First-principles data

Q: What does HSE06@PBE give for tetragonal Cd2 Pb1 S3 in I-4m2 (at the lattice parameters of Cd2HgS3)?
A: The calculated lowest direct bandgap is 1.851 eV.

Task: estimate the LDA result for trigonal Al2 Ga1 P2 Sb1 in P3m1 (uniaxially strained by +1% along [0001]) (remark: doubtful: the gap is so narrow that the bands may be crossed or inverted).
Answer: calculated lowest direct bandgap 0.467 eV

Task: estimate the revPBE+D3(BJ) result for trigonal ordered ZnS0.5Se0.5 in P3m1.
Answer: calculated lowest direct bandgap 1.701 eV

Task: estimate the PBEsol result for rhombohedral Ba1 Hg1 O2 in R-3m (-1.5% biaxial strain in (0001), no Poisson relaxation).
Answer: calculated lowest direct bandgap 2.632 eV

Q: What does PBEsol give for zinc-blende BP in F-43m (+1.12% shear strain between [110] and [001])?
A: The calculated lowest direct bandgap is 3.233 eV.
Experiment gives BP (F-43m) a smallest direct gap of 4.25 eV (film, photo- and electroreflectance).

Task: estimate the TPSS result for cubic InP in F-43m.
Answer: calculated lowest direct bandgap 0.593 eV
When it is measured, the band gap is 1.35 eV (sphalerite, at Γ).

Q: What does HSE06@PBE give for rhombohedral Ca1 Ge1 O3 in R-3c?
A: The calculated lowest direct bandgap is 4.647 eV.

Task: estimate the HSEsol result for tetragonal Ba1 Cu2 Se2 in I4/mmm ((001) plane strained biaxially by -1.5%).
Answer: calculated lowest direct bandgap 1.268 eV
Experiment gives unstrained Ba1 Cu2 Se2 (Pnma) a band gap of 1.63 eV (diffuse reflectance).

Task: estimate the PBE result for zinc-blende CdTe in F-43m.
Answer: calculated lowest direct bandgap 0.582 eV
Measurements on it find a band gap of 1.45 eV (298 K).

Q: What does PBEsol give for rhombohedral ordered Mg0.5Zn0.5Se in R3m?
A: The calculated lowest direct bandgap is 1.563 eV.

Task: estimate the PBE result for cubic perovskite KTaO3 (at a pressure of 10 GPa).
Answer: calculated lowest direct bandgap 3.019 eV
Experiment gives KTaO3 (Pm-3m) at ambient pressure a smallest direct gap of 4.15 eV (295 K, spectroscopic ellipsometry).

Task: estimate the B3LYP result for stishovite (SiO2) in P42/mnm (uniaxially strained by +2% along [100]).
Answer: calculated lowest direct bandgap 7.867 eV
In the lab, unstrained SiO2 (P42/mnm) shows an optical gap of 8.75 eV (single crystal, 290 K, optical absorption threshold).

Task: estimate the mBJ result for rhombohedral N2 Si1 Zn1 in R-3m.
Answer: calculated lowest direct bandgap 4.078 eV

Task: estimate the B3LYP result for tetragonal Mg1 O3 Zn2 in I-4m2.
Answer: calculated lowest direct bandgap 3.592 eV
Experiment gives Mg1 O3 Zn2 (alloy, P63mc) a band gap of 3.99 eV (film, optical transmission).

Q: What does GW (G₀W₀@PBE) give for cubic GaP ((001) plane strained biaxially by -0.75%)?
A: The calculated lowest direct bandgap is 2.837 eV.
When unstrained GaP (zincblende, F-43m) is measured, the smallest direct gap is 2.78 eV (300 K, at zone centre).

Q: What does r²SCAN give for lonsdaleite Si?
A: The calculated lowest direct bandgap is 1.383 eV.
Measurements on Si (Fd-3m) find a smallest direct gap of 3.5 eV (single crystal, approximate).

Task: estimate the PBE result for tetragonal ordered Sc0.5Al0.5N in P-4m2 ((001) plane strained biaxially by -0.8%).
Answer: calculated lowest direct bandgap 2.956 eV

Q: What does GW (G₀W₀@PBE) give for ZnO in F-43m?
A: The calculated lowest direct bandgap is 1.813 eV.
In experiments on it, the band gap is 3.27 eV (zinc blende).

Task: estimate the HSE06@PBE result for zinc blende CdSe in F-43m ((001) plane strained biaxially by +1.6%).
Answer: calculated lowest direct bandgap 1.271 eV
Experimentally, unstrained CdSe (sphalerite, F-43m) has a band gap of 1.7 eV (300 K, direct).

Q: What does PBE0 give for GeSi3 in P-4m2 (+3.6% biaxial strain in the (110) plane, other dimensions held)?
A: The calculated lowest direct bandgap is 2.140 eV.

Q: What does rSCAN give for tetragonal Ga1 N2 Y1 in P-4m2 (at a pressure of 7.5 GPa)?
A: The calculated lowest direct bandgap is 2.404 eV.

Task: estimate the mBJ result for villiaumite (NaF) ((001) plane strained biaxially by +0.5%).
Answer: calculated lowest direct bandgap 11.05 eV
When unstrained NaF (NaCl structure, Fm-3m) is measured, the band gap is 11.6 eV.

Q: What does PBE0@PBE give for cubic BAs in F-43m ((110) plane strained biaxially by +1.2%)?
A: The calculated lowest direct bandgap is 4.473 eV.
When unstrained BAs (zinc blende, F-43m) is measured, the smallest direct gap is 4.12 eV (300 K, spectroscopic ellipsometry).

Task: estimate the HSE06 result for trigonal Ga1 N3 Sc2 in P-3m1 (at the lattice parameters of Sc2InN3).
Answer: calculated lowest direct bandgap 3.184 eV

Q: What does HSE06@PBE give for hexagonal ordered Cd0.5Zn0.5S in P63mc?
A: The calculated lowest direct bandgap is 2.428 eV.

Task: estimate the PBE0@PBE result for GaAl2P3 in I-4m2 (+1.6% uniaxial strain along [001]) (remark: doubtful: the k-mesh, or the interpolation on it, may be too coarse).
Answer: calculated lowest direct bandgap 3.318 eV

Q: What does rSCAN give for 2H-CuGaO2 in P63/mmc?
A: The calculated lowest direct bandgap is 2.138 eV.
As measured, CuGaO2 (Pna21) has a band gap of 1.47 eV (powder, diffuse reflectance absorption edge).

Q: What does LDA give for rhombohedral GeTe?
A: The calculated lowest direct bandgap is 0.426 eV.

Task: estimate the PBE0@PBE result for tetragonal GeO2 (+4.5% biaxial strain in (100), no Poisson relaxation).
Answer: calculated lowest direct bandgap 2.555 eV
Experimentally, unstrained GeO2 (rutile, P42/mnm) has a band gap of 4.68 eV (10 K, optical absorption).

Q: What does HSE03 give for ε-FeSi (at a pressure of 6 GPa) (remark: doubtful: the step to a band edge, which was taken from another method's bands, may not hold here)?
A: The calculated lowest direct bandgap is 1.169 eV.
Experiment gives FeSi (cubic FeSi (B20), P213) at ambient pressure a smallest direct gap of 0.07 eV (single crystal, 7 K, spectroscopic ellipsometry).

Q: What does HSE06 give for cubic Hf1 Pt1 Si1 in F-43m?
A: The calculated lowest direct bandgap is 2.841 eV.

Task: estimate the r2SCAN0 result for hexagonal Ag1 In1 O2 in P63/mmc (at the lattice parameters of AgGaO2).
Answer: calculated lowest direct bandgap 4.307 eV
When unstrained Ag1 In1 O2 (3-layer polytype, R-3m) is measured, the smallest direct gap is 3.0 eV (powder, diffuse reflectance).